Computed values

Q: What does MACE-MPA-0 (machine-learned potential) give for Ni₅Mn₂Si in Pbam (remark: without LO-TO splitting)?
A: The highest zone-center phonon is 347 cm-1.

In experiments on HgSe (F-43m) at ambient pressure, the highest zone-centre phonon is 133 cm⁻¹ (90 K, Raman scattering).
Q: What does PET-MAD-S 1.6+D3(BJ) (machine-learned potential) give for cinnabar-type HgSe in P3221 (at 0.5 GPa) (remark: without LO-TO splitting)?
A: The highest zone-center phonon is 226 cm-1.

Task: estimate the SevenNet-l3i5 (machine-learned potential) result for AlCuZr₂ in P4/mmm (remark: without LO-TO splitting).
Answer: highest zone-center phonon 300 cm-1

Q: What does MACE-MPA-0 (machine-learned potential) give for GaNiCo₈Ti₂ in P3m1 (remark: without LO-TO splitting)?
A: The highest zone-center phonon is 361 cm-1.

Q: What does HSE06+D3(BJ) give for C₁₆H₆N₄O₄ in P2₁ (pressure: 4.5 GPa) (remark: without LO-TO splitting)?
A: The highest zone-center phonon is 3372 cm-1.

Q: What does DFT-LDA give for CdSb₂ in I4₁22 (remark: without LO-TO splitting)?
A: The highest zone-center phonon is 177 cm-1.

Q: What does MACE-MPA-0+D3(BJ) (machine-learned potential) give for C₁₀H₂CuF₁₂O₄ in P1̄ (pressure: 4 GPa) (remark: without LO-TO splitting)?
A: The highest zone-center phonon is 3299 cm-1.

Q: What does GGA-PBEsol give for YS₂ in P2₁/c (remark: without LO-TO splitting)?
A: The highest zone-center phonon is 365 cm-1.

Q: What does MACE-MPA-0 (machine-learned potential) give for Zn₂Hg₂STe₃ in Pmmm (remark: without LO-TO splitting)?
A: The highest zone-center phonon is 179 cm-1.

Task: estimate the MACE-MPA-0 (machine-learned potential) result for Co₃Mn in R3̄m (remark: without LO-TO splitting).
Answer: highest zone-center phonon 223 cm-1

Q: What does GGA-PBEsol give for CoTi₂Sb in P2₁/m (remark: without LO-TO splitting)?
A: The highest zone-center phonon is 277 cm-1.

Task: estimate the SevenNet-0 (machine-learned potential) result for Ba2C2Br in C2/c (remark: doubtful: it relaxed to a cell whose proportions differ from the given one's by over 8%; without LO-TO splitting).
Answer: highest zone-center phonon 1712 cm-1

Task: estimate the r2SCAN+D3(BJ) result for C₂₀H₁₀N₂ in P1̄ (pressure: 6 GPa) (remark: without LO-TO splitting).
Answer: highest zone-center phonon 3291 cm-1

Task: estimate the PET-OMat-S (machine-learned potential) result for matlockite-type BaFI in P4/nmm (remark: without LO-TO splitting).
Answer: highest zone-center phonon 238 cm-1

Task: estimate the DFT-LDA result for Li₃BrI₂ in Imm2 (remark: without LO-TO splitting).
Answer: highest zone-center phonon 366 cm-1

Q: What does r²SCAN give for Fe₄MoV₅ in P4/mmm (remark: doubtful; without LO-TO splitting)?
A: The highest zone-center phonon is 302 cm-1.